Calculated properties

tetragonal Ba₂O₆SnZr [P4/mmm] / B1WC / calculated E_g^dir: 4.131 eV; vs experiment: BaZr0.5Sn0.5O3 (alloy, Pm-3m): band gap 4.2 eV (UV-vis diffuse reflectance at room temperature)
tetragonal Cu₂GaInTe₄ [I-42m] / N12 / E_form: -0.24 eV/atom
tetragonal AgAu₂In₃ [P-4m2] / DFT (PBEsol) / out-of-plane (c-axis) ρλ product: 11.71 10⁻¹⁶ Ω m²
orthorhombic As₃LiSi₂ [Imm2], fixed LiSi₂P₃ cell / DFT (r2SCAN) / average nearest-neighbor distance: 2.278 angstrom / mean distance d_avg of the 4 nearest atoms from the As site: 2.313 angstrom